Calculated properties

M-Nb2O5 in I4/mmm, +1% uniaxial strain along [110] | r2SCAN+SOC | mean atomic volume: 14.3 Å3/atom [observed: unstrained Nb2O5 (I4/mmm): volume = 14.29 Å³/atom (diffraction)]
PbIr2B2 in I4/mmm | LDA (remark: doubtful) | electronic density of states near the Fermi level (within about 0.2 eV): 0.483 states/eV per atom
TeSe2 in P-3m1 | RPA@r2SCAN | ΔE relative to P41212: -79.05 meV atom⁻¹
Pt2VSe3Te3 in Cm | rev-vdW-DF2 | net spin moment: 0.17 μB per atom